Computed values

Formula, Symmetry, Functional, Calculated band gap [eV], measured
Tl2TaF7, No. 15, r2SCAN, 4.81, -
Ag3CuSe2, I4132, r2SCAN, 0.17, -
CsKCaCl4, No. 107, r2SCAN+rVV10, 5.57, -
CuV3(PO4)6, R3, HSE06, 2.53, -
AgMnF5, No. 15, HSE06, 0.00, -
Ba2MgB6O12, No. 148, GW (G₀W₀@r2SCAN), 8.55, "optical gap = 6.97 eV (single crystal, UV transmission cut-off)"
Y4Pt3Cu, No. 6, r2SCAN, 0.00, -
Na3PaNp3S8, No. 166, HSE06, 1.46, -
Mg8PdCu2, No. 12, r2SCAN, 0.00, -
Ba3PbV4O14, No. 2, HSE06, 4.40, -
post-perovskite ferric oxide, -, HSE06, 2.30, "Fe2O3 (hematite, R-3c): band gap = 2.2 eV (direct)"
BiSbO3, No. 58, HSE06, 3.80, -